## Pb3Se3SnTe (R3m), (0001) in-plane biaxial strain of -3%, no out-of-plane cell relaxation
GFN1-xTB (tight binding) results
lowest zone-center optical phonon frequency (negative if imaginary): 53.34 cm-1

## CsRbH4N2 (Pm), -1.5% biaxial strain in the (001) plane
DD-r²SCANH results
computed direct gap E_g,dir: 5.231 eV

## Cd2HgMg2Te5 (Imm2), biaxial ε_∥ = +1.6%, (100) plane
DFT (PBEsol) results
remark: doubtful
relative permittivity ε_r (electronic contribution, averaged over directions): 8.167
n_∞ (orientational average): 2.858

## Mg2Mn2S3Se (R3m)
r2SCAN meta-GGA results
remark: not the ground state
net magnetic moment μ: 1.2 μB/atom

## Lu2O3 (lutetium oxide) (R-3)
r2SCAN meta-GGA results
remark: without LO-TO splitting
top zone-centre optical mode: 630 cm-1
experimental value: Lu2O3 (Ia-3): highest zone-centre phonon = 612 cm⁻¹ (Raman)

## As5B2Ga3 (Imm2)
DFT (PBEsol) results
lowest zone-center optical phonon frequency (negative if imaginary): 65.52 cm-1
isotropic average of the lattice thermal conductivity tensor at 300 K: 28.87 W m⁻¹ K⁻¹
lattice thermal conductivity (κ_xx + κ_yy + κ_zz)/3 at 300 K with one isotope per element: 29.55 W m⁻¹ K⁻¹

## KZnP (P63/mmc)
r²SCANh results
computed direct gap E_g,dir: 1.856 eV

## wurtzite magnesium selenide, biaxial ε_∥ = -1.2%, (10-10) plane
PET-MAD-S 1.6 (machine-learned potential) results
volume per atom: 26 A^3/atom

## Al2AsIn2PSb2 (Pmm2)
DFT (PBEsol) results
bulk modulus B_0: 57 GPa

## Mn2ScSi2 (I4/mmm)
r2SCAN meta-GGA results
remark: doubtful
volume per atom: 15 A^3/atom

## CsScSe2 (R-3m)
DFT (PBEsol) results
bulk modulus B_0: 42 GPa

## Hf2OZr2 (P4/mmm)
r2SCAN meta-GGA results
electronic density of states near the Fermi level (within about 0.2 eV): 0.677 states/eV per atom

## HfV3Pt4 (I4mm)
DFT (PBEsol) results
remark: doubtful: the cell and its end members may not have kept one structure
formation energy referenced to the P4/nmm phases of HfPt and VPt: 35.43 meV atom⁻¹

## AlNbO6Pb2 (Fm-3m)
DFT (PBEsol) results
directionally averaged hole effective mass (harmonic mean): 0.422 m0
Hill shear modulus: 95.01 GPa
Hill-averaged Young's modulus: 243.3 GPa
C11: 290.0 GPa
C12: 132.2 GPa

## CuTl2PS2 (I-4m2)
DFT (PBEsol) results
C44: 30.15 GPa
Poisson's ratio (Hill): 0.339
polycrystalline longitudinal elastic wave velocity v_l: 3.699 km s⁻¹
S-wave velocity of the polycrystalline material: 1.826 km s⁻¹
Debye characteristic temperature from elastic data: 213.0 K

## C49 titanium disilicide (Cmcm), biaxial ε_∥ = +2%, (100) plane
r2SCAN meta-GGA results
lowest zone-center optical phonon frequency (negative if imaginary): 194.7 cm-1